Computed values

With r²SCAN, we obtain for orthorhombic ZrCu5Al7 (space group Imm2, #44) a bulk modulus of 131 GPa. With r2SCAN+rVV10, we obtain for monoclinic GeSiS3 (space group P21/c, #14) a bulk modulus of 21 GPa. Calculations on SrLaMnNbO6 (space group Pc) with r²SCAN yield a bulk modulus of 147 GPa. With r²SCAN, we obtain for orthorhombic RbAgZrS3 (space group Cmcm, #63) a bulk modulus of 39 GPa. Calculations on CaNiF5 (space group C2/c) with r²SCAN yield a bulk modulus of 80 GPa. With r²SCAN, we obtain for monoclinic K(HF)(H2PO4) (space group P21/c, #14) a bulk modulus of 22 GPa. Calculations on tetragonal ZrTi2Te (space group I-4, #82) with r²SCAN yield a bulk modulus of 112 GPa. Calculations on rhombohedral Bi2Cd3Al2Te3 (space group R3m, #160) with r2SCAN+rVV10 yield a bulk modulus of 44 GPa. With r²SCAN, we obtain for CoNi7 (space group Fm-3m) a bulk modulus of 217 GPa. With r²SCAN, we obtain for hexagonal RbSnIO6 (space group P6322, #182) a bulk modulus of 53 GPa. Calculations on CsCl-type FeCo with r²SCAN yield a bulk modulus of 201 GPa. In the lab, FeCo (Pm-3m) shows a bulk modulus of 188 GPa (300 K). Calculations on orthorhombic Ba2WO5 (space group Pnma, #62) with r2SCAN+rVV10 yield a bulk modulus of 98 GPa. With r²SCAN, we obtain for LiEr3Ir2 (space group P-3m1) a bulk modulus of 105 GPa. With r2SCAN+rVV10, we obtain for RbLiMoO4 (space group Cc) a bulk modulus of 26 GPa. Calculations on SrGeO3 (space group P21/c) with r2SCAN+rVV10 yield a bulk modulus of 79 GPa. In the lab, SrGeO3 (Pm-3m) shows a bulk modulus of 194 GPa (powder X-ray diffraction in a diamond anvil cell). With r2SCAN+rVV10, we obtain for Sc3Ni2Ir (space group P-3m1) a bulk modulus of 136 GPa.